DFT results

MACE-MPA-0 (machine-learned potential) run on Pt4GeSi (space group P-6m2) finished: mean atomic volume = 15.3 Å^3/atom
HSE06@PBE run on HfO2, nanosheet, on the lattice of PtO2 finished: EA = 2.75 eV
PBE run on Ti2Mo2CN (space group I-4m2), +1.2% biaxial strain in the (100) plane finished: near-Fermi-level density of states (DOS, window half-width ≈ 0.2 eV) = 0.810 states/eV per atom, energy relative to the unstrained structure = 4.044 meV per atom, average in-plane stress (σ_xx + σ_yy)/2 (tensile > 0) = 4.289 GPa
PW91 run on CoCu3Al5 (space group P2/m), at 6 GPa finished: calculated electronic band gap = 0.00 eV
PBE run on Co3NiSi8 (space group C2/m), +1% biaxial strain in the (001) plane, other dimensions held finished: calculated electronic band gap = 0.00 eV
PBE+D3 run on Rb2PbO3 (space group Cmcm), +1.6% uniaxial strain along [100] finished: mean atomic volume = 21.3 Å^3/atom [experiment: unstrained Rb2PbO3 (Cmc21): volume 20.34 Å³/atom (diffraction)]
PET-MAD-S 1.6 (machine-learned potential) run on Ba2TiSnO6 (space group Amm2), +0.8% uniaxial strain along [001] finished: mean atomic volume = 13.7 Å^3/atom
LDA run on WMoTe4, nanosheet finished: EA = 3.88 eV
SCAN run on MnAlPb (space group P4/nmm) finished: near-Fermi-level density of states (DOS, window half-width ≈ 0.2 eV) = 0.517 states/eV per atom, spin polarization near E_F = -33.22 %, maximum site-projected spin moment = 3.195 Bohr magnetons
r²SCAN run on TiSi2O6 (space group C2) (remark: doubtful) finished: conduction-band effective mass = 6.60 m₀
MACE-MPA-0 (machine-learned potential) run on Mn3AlC (space group Pm-3m) finished: mean atomic volume = 11.3 Å^3/atom
optB88-vdW run on SbI3Cl8 (space group P-1), -0.5% uniaxial strain along [100] finished: calculated electronic band gap = 0.85 eV